Simulation summary

compound, symmetry, method, remark, calculated VBM–CBM gap [eV], experimental value
tetragonal CuNdOTe, "P4/nmm, No. 129", DFT-HSE06, 4f levels left out, 2.25, "band gap = 2.26 eV (293 K, optical absorption edge)"
PtN2, Pa-3, DFT-r2SCAN, -, 1.66, -
orthorhombic AsMgNa, "Pnma, No. 62", HSE06+D3, -, 2.13, -
rhombohedral Cl3InMg, "R-3c, No. 167", DFT-HSE06, -, 4.30, -
CaAl2Te4, I422, DD-r2SCANH with spin-orbit coupling, -, 2.22, -
CuHgAlSe3, Cm, DFT-HSE06, -, 0.91, -
tetragonal F3MgNa, "P4/mbm, No. 127", DFT-HSE06, -, 8.82, -
alpha-GeMg2O4, -, DFT-HSE06, -, 5.51, "GeMg2O4 (spinel, Fd-3m): optical gap = 5.1 eV (film, spectroscopic ellipsometry)"